| crystal | symmetry | system | theory | remark | result | expt. |
|---|---|---|---|---|---|---|
| LaRuC2 | Amm2 | constrained to the LaCoC2 lattice | r2SCAN | - | density of states within about 0.2 eV of the Fermi level 0.379 states/eV per atom; mean Fermi velocity 4.337 10⁵ m/s; Drude plasma energy (mean over directions) 3.986 eV; resistivity times mean free path, ρλ (mean over directions) 15.46 10⁻¹⁶ Ω m² | - |
| PtNiSi4 | R-3m | - | PBEsol+DMFT | - | largest lasting moment of a d shell in the paramagnet 0.036 μB; largest instantaneous moment of a d shell 0.988 μB; mass enhancement of the quasiparticles 1.046 | - |
| TaAuPtPd | I-4m2 | - | PBEsol | without LO-TO splitting | highest zone-center phonon 185 cm-1 | - |
| Ti2Au4Ni2B | I4/mmm | - | PBEsol | - | volume 14.4 Å³/atom | - |
| CsVOBr3Cl | P1 | - | PBEsol | - | transverse speed of sound in a polycrystal 1.008 km/s; elastic Debye temperature 107.9 K | - |
| InPS4 | I-4 | - | PET-OMat-S (machine-learned potential) | - | volume 26.3 Å³/atom | volume 23.87 Å³/atom (diffraction) |
| MgZnPtO4 | Imma | - | PBEsol | - | elastic Debye temperature 427.6 K | - |
| antifluorite disodium oxide | - | - | r2SCAN | - | volume 13.7 Å³/atom | volume 14.25 Å³/atom (diffraction) |
| MgCd4Te5 | I-4m2 | - | r2SCAN | - | theoretical smallest direct gap 1.459 eV | - |
| HfTiCu | I4mm | - | r2SCAN | - | formation energy -0.12 eV/atom | - |
| Li3PTeSe3 | Cm | +1.5% (100) biaxial strain | PET-MAD-S 1.6+D3(BJ) (machine-learned potential) | - | energy relative to the unstrained cell 1.864 meV/atom; mean in-plane stress, positive in tension 0.826 GPa | - |
| AuInS2 | R-3m | - | PBEsol | doubtful | static dielectric constant 11.8 | - |
| In3AlAs2Bi2 | P3m1 | - | PBEsol | - | volume 31.3 Å³/atom | - |
| SnHgS2 | P-3m1 | - | r2SCAN | - | volume 26.7 Å³/atom | - |
| WMoN | P4/nmm | on the lattice of VMoN | SevenNet-0 (machine-learned potential) | - | lowest optical phonon at the zone centre (negative if imaginary) 68.80 cm⁻¹ | - |
| Lu2Pd2PBiO2 | P4mm | - | PBEsol | without LO-TO splitting | highest zone-center phonon 538 cm-1 | - |
| potassium nitrite | Amm2 | - | PBEsol | - | volume 15.7 Å³/atom | KNO2 (Cm): volume 18.41 Å³/atom (diffraction) |
| scandium orthovanadate | P2/c | - | r2SCAN | doubtful | hole mass (harmonic mean over directions) 1.450 m_e | - |
| ScCoC2 | Amm2 | - | PBEsol | - | density of states within about 0.2 eV of the Fermi level 0.393 states/eV per atom; shear modulus (Hill average) 105.9 GPa; Young's modulus (Hill average) 269.4 GPa; Drude plasma energy (mean over directions) 2.985 eV; resistivity times mean free path, ρλ (mean over directions) 17.00 10⁻¹⁶ Ω m²; Poisson's ratio (Hill average) 0.272 | - |
| YAlGa | P-6m2 | - | LDA (VWN) | - | theoretical band gap 0.00 eV | - |
| LiNbIrGa | F-43m | - | PET-MAD-S 1.6+D3(BJ) (machine-learned potential) | - | shear modulus (Hill average) 80.00 GPa; Young's modulus (Hill average) 209.4 GPa; elastic constant C11 236.5 GPa; elastic constant C12 155.4 GPa; elastic constant C44 125.8 GPa; Poisson's ratio (Hill average) 0.309 | - |
| MoBiAs | Cmc21 | - | LDA | - | density of states within about 0.2 eV of the Fermi level 0.587 states/eV per atom | - |
| Cd3Zn3SeTe5 | P3m1 | +2% uniaxial deformation along [0001] | r2SCANh | - | theoretical smallest direct gap 1.184 eV | - |
| Sc2Au2CuAg | I4/mmm | - | PBEsol | - | volume 17.1 Å³/atom | - |